With DFT-PBEsol, we obtain for the neutral point defect v_O (site 6 of 6) in TaNbO₅ [P2/m] (28-atom supercell) (remark: doubtful: the moment doesn't fit the electron count, so bands are partly filled on this k-mesh) a calculated largest gap near EF of 2.622 eV and a calculated HOMO-LUMO gap of 0.000 eV.
With DFT-HSE06, we obtain for Mg2Zn3O5 [R3m] a calculated largest gap near EF of 2.982 eV and a calculated HOMO-LUMO gap of 2.982 eV. Experimentally, Zn0.6Mg0.4O (alloy, wurtzite, P63mc) has an optical gap of 4.35 eV (film, 298 K, direct-gap plot, excitonic edge, barrier layer, optical transmittance).
With RPBE, we obtain for the neutral point defect Hᵢ in CaFCl [P6₃/mmc] (24-atom supercell) a calculated largest gap near EF of 1.970 eV and a calculated HOMO-LUMO gap of 1.970 eV.
Calculations on the point defect As_Te (site 6 of 6) in MgZn₅Te₆ [P1] (1/12 substitution) with DFT-PBEsol yield a calculated largest gap near EF of 1.177 eV and a calculated HOMO-LUMO gap of 0.000 eV.
Calculations on the neutral point defect Liᵢ in rutile SnO₂ (24-atom supercell) with mBJ yield a calculated largest gap near EF of 2.827 eV and a calculated HOMO-LUMO gap of 0.000 eV. In experiments on undoped SnO2 (tetragonal, P42/mnm), the band gap is 3.6 eV.
Calculations on ordered Mg₀.₅Zn₀.₅O [Amm2] ((101̄0) biaxial strain, ε∥ = -0.5%) with DFT-HSE06 yield a calculated largest gap near EF of 2.945 eV and a calculated HOMO-LUMO gap of 2.945 eV. When Mg0.5Zn0.5O (alloy, P63mc) is measured, the band gap is 4.5 eV (film).
Calculations on tetragonal WO₃ [P4/ncc] with PBE0 yield a calculated largest gap near EF of 2.977 eV and a calculated HOMO-LUMO gap of 2.977 eV. In the lab, WO3 (P21/c) shows a band gap of 2.62 eV.
Calculations on the neutral point defect v_N (site 1 of 2) in beta-Si₃N₄ [P6₃/m] (28-atom supercell) with HSEsol yield a calculated largest gap near EF of 3.103 eV, a calculated HOMO-LUMO gap of 0.000 eV, a net spin magnetization integrated over the cell of 1 μB and a largest on-site spin moment of 0.108 μB. Experimentally, undoped Si3N4 (amorphous) has a band gap of 5.0 eV (stoichiometric).
With DFT-PBE, we obtain for Nb substituting for Ti (site 1 of 2) in HfZrTi2O8 [Pmm2] (1 in 4) a calculated largest gap near EF of 2.275 eV and a calculated HOMO-LUMO gap of 0.000 eV.
With DFT-PBEsol, we obtain for the point defect Hg_Ga in a sheet of GaSe (in-plane strain εxx = εyy = -1%, 25% Hg) a calculated largest gap near EF of 1.646 eV and a calculated HOMO-LUMO gap of 0.000 eV.
Calculations on LuSi₂NbO₈ [I4̄m2] with DFT-PBE yield a calculated largest gap near EF of 2.884 eV and a calculated HOMO-LUMO gap of 2.884 eV.
Calculations on the point defect Li_Mg (site 2 of 2) in Mg₄ZrN₄ [P4̄3m] (1/16 substitution) with DFT-PBE (remark: doubtful: the moment doesn't fit the electron count, so bands are partly filled on this k-mesh) yield a calculated largest gap near EF of 2.551 eV and a calculated HOMO-LUMO gap of 0.000 eV.